Calculated properties

Experimentally, GeS2 (I-42d) at ambient pressure has a = 5.48, c = 9.143 Å (diffraction). Experimentally, GeS2 (orthorhombic, Fdd2) at ambient pressure has a density of 2.94 g/cm³ (287 K). With r²SCAN, we obtain for GeS2 (I-42d) (at 2 GPa) an a-axis length of 5.390 Å, a c of 9.217 Å, a calculated density of 3.393 g/cm3, a mean NN distance of 2.217 Å, a shortest Ge nearest-neighbour distance of 2.217 Å and a longest Ge–neighbour distance in the first coordination sphere of 2.217 Å.
Calculations on zinc silicon nitride (ZnSiN2) (R-3m) (+1.5% uniaxial strain along [0001]) with r²SCAN yield an a-axis length of 2.815 Å, a c of 15.13 Å, a calculated density of 5.825 g/cm3, a mean NN distance of 1.991 Å, a shortest Zn nearest-neighbour distance of 2.217 Å and a longest Zn–neighbour distance in the first coordination sphere of 2.217 Å.
With r²SCAN, we obtain for Ca2CuGaRh (Imm2) an a-axis length of 4.174 Å, a unit-cell edge length b of 9.017 Å, a c of 5.452 Å, a calculated density of 5.121 g/cm3 and a mean NN distance of 2.713 Å.
Calculations on BeCd2MgTe4 (P-42m) (+0.8% biaxial strain in the (001) plane) with r²SCAN yield an a-axis length of 6.374 Å, a c of 6.209 Å, a calculated density of 5.059 g/cm3, a mean NN distance of 2.623 Å, a shortest Te nearest-neighbour distance of 2.503 Å and a longest Te–neighbour distance in the first coordination sphere of 2.835 Å.
Experiment gives Au2LaSi2 (I4/mmm) a = 4.337, c = 10.18 Å (ThCr2Si2 type, X-ray powder diffraction). Calculations on Au2LaSi2 (I4/mmm) with r²SCAN yield an a-axis length of 4.371 Å, a c of 10.25 Å, a calculated density of 9.989 g/cm3 and a mean NN distance of 2.641 Å.
Calculations on lanthanum lutetium oxide (LaLuO3) (R-3) with r²SCAN yield an a-axis length of 5.890 Å, a c of 15.47 Å, a calculated density of 7.755 g/cm3 and a mean NN distance of 2.236 Å.
With r²SCAN, we obtain for S2SeY2 (Immm) an a-axis length of 4.034 Å, a unit-cell edge length b of 5.380 Å, a c of 12.73 Å, a calculated density of 3.857 g/cm3, a mean NN distance of 2.753 Å and a shortest S nearest-neighbour distance of 2.724 Å.
With HSE06, we obtain for B2BaMgO5 (C2) (+1% biaxial strain in the (100) plane) an a-axis length of 6.331 Å, a unit-cell edge length b of 9.315 Å, a c of 4.150 Å, a calculated density of 3.606 g/cm3, a mean NN distance of 1.580 Å and a shortest Ba nearest-neighbour distance of 2.716 Å.
In experiments on MgSiN2 (Pna21), a = 5.272, b = 6.473, c = 4.986 Å (300 K, time-of-flight neutron powder diffraction, on the paper's own axes) and the density is 3.12 g/cm³ (X-ray density, X-ray powder diffraction). With r²SCAN, we obtain for orthorhombic MgSiN2 (Pna21) an a-axis length of 5.272 Å, a unit-cell edge length b of 6.453 Å, a c of 4.985 Å, a calculated density of 3.149 g/cm3, a mean NN distance of 1.822 Å and a mean Si–neighbor distance (4 nearest neighbors) of 1.748 Å.
Calculations on CGeSi2 (P-4m2) (at 7.5 GPa) with r²SCAN yield an a-axis length of 3.382 Å, a c of 4.990 Å, a calculated density of 4.096 g/cm3, a mean NN distance of 2.034 Å, a shortest Si nearest-neighbour distance of 1.955 Å and a longest Si–neighbour distance in the first coordination sphere of 1.955 Å.
Measurements on GaIr2Mn (Fm-3m) find a = 6.052 Å. Calculations on GaIr2Mn (Fm-3m) with PBEsol yield an a-axis length of 6.008 Å, a calculated density of 15.59 g/cm3 and a mean NN distance of 2.602 Å.
Calculations on Be3Hg5S6Se2 (P3m1) with r²SCAN yield an a-axis length of 3.896 Å, a c of 26.87 Å, a calculated density of 6.488 g/cm3 and a mean NN distance of 2.335 Å.
Calculations on MoTaW2 (F-43m) with PBEsol yield an a-axis length of 6.350 Å, a calculated density of 16.72 g/cm3 and a mean NN distance of 2.750 Å.
Calculations on CaZnHg4Se4Te2 (Cm) (at 4 GPa) with PBEsol yield an a-axis length of 7.433 Å, a unit-cell edge length b of 12.86 Å, a c of 7.084 Å, a calculated density of 7.254 g/cm3, a mean NN distance of 2.545 Å and an average distance from the Ca site to its 4 nearest neighbors of 2.750 Å.
With r²SCAN, we obtain for HfZrTa2Si2 (Fmm2) an a-axis length of 5.155 Å, a unit-cell edge length b of 9.119 Å, a c of 8.795 Å, a calculated density of 11.05 g/cm3 and a mean NN distance of 2.664 Å.
Calculations on FrRb2Br3 (P-3m1) with r²SCAN yield an a-axis length of 5.006 Å, a c of 12.39 Å, a calculated density of 3.915 g/cm3, a mean NN distance of 3.518 Å and a mean Br–neighbor distance (6 nearest neighbors) of 3.554 Å.
Calculations on ordered GaAs0.8Sb0.2 (I-4m2) with r²SCAN yield an a-axis length of 4.079 Å, a c of 28.74 Å, a calculated density of 5.348 g/cm3 and a mean NN distance of 2.483 Å.
With HSE06, we obtain for Ag2AuS4TiTl (P-42m) an a-axis length of 6.254 Å, a c of 6.005 Å, a calculated density of 5.607 g/cm3 and a mean NN distance of 2.467 Å.
Measurements on NbAs2 (C2/m) find a = 9.356, b = 3.383, c = 7.797 Å (powder X-ray diffraction, on the paper's own axes). Measurements on unstrained NbAs2 (monoclinic, C2/m) find a density of 7.41 g/cm³. Calculations on niobium diarsenide (NbAs2) (C2/m) (+0.5% biaxial strain in the (001) plane) with r²SCAN yield an a-axis length of 9.420 Å, a unit-cell edge length b of 3.435 Å, a c of 7.835 Å, a calculated density of 7.323 g/cm3, a mean NN distance of 2.616 Å and a shortest As nearest-neighbour distance of 2.453 Å.
Calculations on Pb4Se2SnTe3 (R3m) with PBEsol yield an a-axis length of 4.437 Å, a c of 54.32 Å, a calculated density of 8.007 g/cm3 and a mean NN distance of 3.112 Å.
Calculations on GaN3Sc2 (I4/mmm) with HSE06 yield an a-axis length of 3.134 Å, a c of 13.13 Å, a calculated density of 5.193 g/cm3, a mean NN distance of 2.139 Å, a shortest Ga nearest-neighbour distance of 2.142 Å and a longest Ga–neighbour distance in the first coordination sphere of 2.216 Å.
Calculations on AsCu2PPt2S4 (Cm) (at 8 GPa) with r²SCAN yield an a-axis length of 15.44 Å, a unit-cell edge length b of 3.656 Å, a c of 5.706 Å, a calculated density of 7.745 g/cm3, a mean NN distance of 2.214 Å and a shortest Cu nearest-neighbour distance of 2.183 Å.
With HSE06, we obtain for As2Ga2In5P5 (R3m) an a-axis length of 4.127 Å, a c of 70.95 Å, a calculated density of 4.846 g/cm3, a mean NN distance of 2.487 Å, a shortest As nearest-neighbour distance of 2.508 Å and a longest As–neighbour distance in the first coordination sphere of 2.644 Å.
Calculations on AuGeIn2Sr (I4mm) with r²SCAN yield an a-axis length of 4.553 Å, a c of 11.88 Å, a calculated density of 7.916 g/cm3, a mean NN distance of 2.813 Å, a shortest Au nearest-neighbour distance of 2.519 Å and a longest Au–neighbour distance in the first coordination sphere of 2.799 Å.
Calculations on AuCl6Zr (P-1) with r²SCAN+D3(BJ) yield an a-axis length of 5.994 Å, a unit-cell edge length b of 6.447 Å, a c of 6.615 Å, a calculated density of 4.137 g/cm3 and a mean NN distance of 2.422 Å.
With r²SCAN+D3(BJ), we obtain for GaInO3 (Cmc21) (-1.5% uniaxial strain along [100]) an a-axis length of 3.211 Å, a unit-cell edge length b of 14.86 Å, a c of 5.160 Å, a calculated density of 6.273 g/cm3, a mean NN distance of 1.906 Å and a shortest Ga nearest-neighbour distance of 1.803 Å.
With HSE06, we obtain for ordered Ba0.5Sr0.5MoO4 (Pm) (-0.8% biaxial strain in the (100) plane) an a-axis length of 4.650 Å, a unit-cell edge length b of 5.808 Å, a c of 7.437 Å, a calculated density of 4.521 g/cm3, a mean NN distance of 1.878 Å and a shortest Mo nearest-neighbour distance of 1.734 Å.
With r²SCAN, we obtain for TiRhAg2 (I4/mmm) (at 3 GPa) an a-axis length of 3.729 Å, a c of 8.838 Å, a calculated density of 9.903 g/cm3, a mean NN distance of 2.637 Å, a shortest Ag nearest-neighbour distance of 2.637 Å and a longest Ag–neighbour distance in the first coordination sphere of 2.891 Å.
Calculations on Zn5S4Te (P3m1) with HSE06 yield an a-axis length of 3.936 Å, a c of 32.28 Å, a calculated density of 4.468 g/cm3, a mean NN distance of 2.375 Å, a shortest Te nearest-neighbour distance of 2.550 Å and a longest Te–neighbour distance in the first coordination sphere of 2.653 Å.
Calculations on BaCu2S2 (I41/amd) (-2% biaxial strain in the (001) plane) with r²SCAN yield an a-axis length of 6.268 Å, a c of 12.38 Å, a calculated density of 4.488 g/cm3, a mean NN distance of 2.340 Å, a shortest Cu nearest-neighbour distance of 2.141 Å and a longest Cu–neighbour distance in the first coordination sphere of 2.141 Å.
When AgBC4N4 (P-43m) is measured, a = 5.732 Å (cubic) and the density is 1.964 g/cm³ (cubic, X-ray density). With r²SCAN, we obtain for silver tetracyanoborate (AgBC4N4) (P-43m) an a-axis length of 5.744 Å, a calculated density of 1.952 g/cm3 and a mean NN distance of 1.303 Å.
With r²SCAN, we obtain for NiSiTa (F-43m) (at 20 GPa) an a-axis length of 5.476 Å, a calculated density of 10.83 g/cm3, a mean NN distance of 2.371 Å, a shortest Ta nearest-neighbour distance of 2.371 Å, a longest Ta–neighbour distance in the first coordination sphere of 2.371 Å and a volumetric change of -7.964 %.